Simulation summary

bismuth monotelluride [Fm-3m]
functional: TM
atomic volume: 32.8 Å3/atom
experiment: volume = 33.85 Å³/atom (diffraction)

Rb<sub>2</sub>LiSb [Cmcm]
functional: PBEsol
atomic volume: 38.1 Å3/atom

Sn<sub>3</sub>Ge<sub>2</sub>SiN<sub>8</sub> [R3m], P = 6 GPa
functional: PBEsol
atomic volume: 10.9 Å3/atom

Gd<sub>3</sub>CsNa<sub>2</sub>S<sub>6</sub> [C2/m]
functional: HSE06
atomic volume: 26.5 Å3/atom